According to r²SCAN, TiVO₄ [No. 109] (+2% uniaxial strain along [100]) has a density of states within about 0.4 eV of the Fermi level of 0.270 states/eV per atom, a spin polarisation near the Fermi level of 99.70 %, a largest spin moment on one atom of 1.173 μB and a uniaxial stress, positive in tension of 6.681 GPa.

According to MACE-MPA-0 (machine-learned potential), Fe₄Co₃Pd [No. 139] (remark: doubtful: it relaxed to a cell whose proportions differ from the given one's by over 8%) has a volume of 12.3 Å³/atom.

According to GGA-PBEsol, Mg6STe5 [P3m1] has an elastic constant C13 of 28.36 GPa, an elastic constant C33 of 59.26 GPa, an elastic constant C44 of 10.12 GPa, a median energy of the optical transitions of 5.043 eV, a Poisson's ratio (Hill average) of 0.362 and a longitudinal speed of sound in a polycrystal of 3.871 km/s.

At the r2SCAN+SOC level, Fe₂WCSn [No. 123] shows a magnetic moment of 0.79 μB/atom.

At the MACE-MPA-0 (machine-learned potential) level, CoPt [P4/nmm] shows a shear modulus (Hill average) of 102.8 GPa, a Young's modulus (Hill average) of 271.7 GPa, an elastic constant C11 of 430.5 GPa, an elastic constant C12 of 127.1 GPa, an elastic constant C13 of 203.3 GPa and an elastic constant C33 of 356.9 GPa. Experiment gives CoPt (phase not stated) a Young's modulus of 196.13 GPa (tempered after quenching, partly ordered).

According to r²SCAN, Zn₂AuGaSe₄ [No. 121] has a formation energy of -0.61 eV/atom.

According to HSE06+D3, CO2 [P42/mnm] (at 0.5 GPa) has an electron effective mass of 0.70 m_e.

At the GGA-PBEsol level, AuGeSb [No. 216] shows a lowest optical phonon at the zone centre (negative if imaginary) of 111.0 cm⁻¹.

According to BEEF-vdW, MoNbSe₂Te₂ [No. 156] has a computed band gap of 0.00 eV.

According to PBEsol+SOC, Cu₂CoCl₄ [No. 121] has a computed band gap of 0.50 eV.

At the evGW0@r2SCAN level, ordered GaP₀.₅As₀.₅ [No. 8] (+1% biaxial strain in the (010) plane) shows a computed band gap of 2.00 eV. As measured, unstrained GaP0.5As0.5 (alloy, F-43m) has a band gap of 2.0 eV (300 K).

According to MACE-MPA-0 (machine-learned potential), Mg2CdZnS4 [P3m1] has a volume of 23.2 Å³/atom.

According to r²SCAN, TiRu₆Ge₆ [No. 191] has a computed band gap of 0.00 eV.

At the rev-vdW-DF2 level, SiH4 [C2/c] (remark: doubtful: two programs disagree under rev-vdW-DF2) shows a volume of 12.5 Å³/atom.

According to r2SCAN0, LaAlSiO [No. 186] has a computed smallest direct gap of 2.350 eV.

According to r²SCAN, ZrTiN2 [P3m1] has a formation energy of -1.93 eV/atom.

According to mBEEF, CsBe4As3 [P4/mmm] (-1.5% uniaxial strain along [001]) has an electron effective mass of 0.25 m_e.

According to GGA-PBEsol, AlNi [C2/m] (+1.5% biaxial strain in the (001) plane) has a density of states within about 0.2 eV of the Fermi level of 0.429 states/eV per atom, an energy relative to the unstrained cell of 5.230 meV/atom and a mean in-plane stress, positive in tension of 4.429 GPa.

At the PET-MAD-S 1.6 (machine-learned potential) level, Ag₈Ge [No. 139] shows a bulk modulus of 87 GPa.

At the HSEsol level, Zr₂PdCu₃Al₂ [No. 156] shows a volume of 15.5 Å³/atom.

According to r²SCAN, HfSc₂Pt₂Ag₃ [No. 38] (at 5 GPa) has a lattice constant a of 3.206 Å, a lattice constant b of 12.51 Å, a lattice constant c of 7.235 Å, a density of 11.24 g/cm³, a mean distance to the nearest neighbour of 2.737 Å and a shortest distance from Hf to its first shell of neighbours of 2.695 Å.

According to GGA-PBEsol, HfZr₃S₆Se₂ [No. 166] (on the lattice of TiZr3S6Se2) has a shear modulus (Hill average) of 28.64 GPa, a Young's modulus (Hill average) of 71.95 GPa, an elastic constant C11 of 83.53 GPa, an elastic constant C12 of 27.06 GPa, an elastic constant C13 of 30.08 GPa and an elastic constant C33 of 103.8 GPa.

At the GGA-PBEsol level, CoNi₂ [No. 12] (-2% uniaxial strain along [010]) shows a lattice constant a of 7.778 Å, a lattice constant b of 3.390 Å, a lattice constant c of 4.931 Å, a density of 9.469 g/cm³, a mean distance to the nearest neighbour of 2.416 Å and a shortest distance from Ni to its first shell of neighbours of 2.413 Å.

At the vdW-DF level, ScAuTe₂ [No. 166] shows a density of states within about 0.2 eV of the Fermi level of 0.088 states/eV per atom.

At the GGA-PBEsol level, BaHfPb₂O₆ [No. 216] shows an onset of strong absorption (10 per μm) of 3.353 eV, a reflectance at 589 nm of 20.28 %, a refractive index at 589 nm of 2.639, an extinction coefficient at 589 nm of 0.000, a refractive index at 193 nm of 2.157 and an extinction coefficient at 193 nm of 1.149.

According to SevenNet-l3i5 (machine-learned potential), CsPdO₆Cl [No. 149] has a lowest optical phonon at the zone centre (negative if imaginary) of -261.0 cm⁻¹.

At the GGA-PBEsol level, CsAgAu₂Se₂ [No. 12] (+1.6% biaxial strain in the (001) plane) (remark: doubtful) shows an electron effective mass of 0.38 m_e.

At the GW (G₀W₀@HSE06) level, PbCl₂F [No. 139] shows a computed smallest direct gap of 3.368 eV.

At the r²SCAN level, Mg₂CdH₆ [No. 225] (on the lattice of Mg2FeH6) shows a density of states within about 0.2 eV of the Fermi level of 0.091 states/eV per atom.

At the OFR2 level, Mo2WRu4Co [C2/m] (at 5 GPa) shows a density of states within about 0.2 eV of the Fermi level of 0.858 states/eV per atom.

At the GGA-PBEsol level, PbCdSn₂Te₄ [No. 10] shows a volume of 30.6 Å³/atom.

At the sX-LDA level, Bi2Se3 [C2/m] (at 3 GPa) shows a computed smallest direct gap of 0.457 eV. When Bi2Se3 (tetradymite, R-3m) at ambient pressure is measured, the band gap is 0.27 eV (298 K).